First-principles data

According to r2SCAN+rVV10, cubic scandium(III) fluoride has a formation energy of -4.27 eV per atom. As measured, ScF3 (Pm-3m) has a formation enthalpy of -1629.2 kJ/mol (298 K).
According to rev-vdW-DF2, yttrium thiophosphate in P-1, triclinic has a formation energy of -1.10 eV per atom.
According to r2SCAN, Bi1 Ce1 In2 in P4/mmm, tetragonal has a formation energy of -0.57 eV per atom.
According to r2SCAN+rVV10, La4 Ru1 in I41/amd, tetragonal has a formation energy of -0.21 eV per atom.
According to r2SCAN, LuSc15Ge16O56 in R-3m has a formation energy of -2.78 eV per atom.
According to r2SCAN, Ti3C2N in Immm has a formation energy of -1.35 eV per atom.
According to HSEsol, O48 Sc7 Ta1 W12 in P1, triclinic has a formation energy of -2.61 eV per atom.
At the r2SCAN+rVV10 level, discandium carbide in P-3m1, trigonal (no spin) shows a formation energy of -0.54 eV per atom.
According to r2SCAN, Ni7 Zr2 in C2/m, monoclinic has a formation energy of -0.40 eV per atom. Experimentally, it has a formation enthalpy of -413.4 kJ/mol (powder, calorimetry).
According to r2SCAN, ZrAuZn4 in I-4m2 has a formation energy of -0.16 eV per atom.
According to r2SCAN+U, Bi3 Fe4 La1 O12 in Pm, monoclinic has a formation energy of -1.84 eV per atom.
At the r2SCAN level, Ba2 Ca1 O6 Se1 in Fm-3m, cubic shows a formation energy of -2.39 eV per atom.